Calculated properties

B1 AlN, at 3 GPa by GW (G0W0 from PBE) -> computed direct band gap 7.358 eV; vs lab value: AlN (F-43m): smallest direct gap = 5.93 eV (film, spectroscopic ellipsometry)
LaCrGe₃ [No. 194], -3% biaxial strain in the (0001) plane, other dimensions held by PW91 -> computed band-gap energy 0.0 eV; vs lab value: unstrained LaCrGe3 (hexagonal, P63/mmc): band gap = 0 eV (metallic, no gap)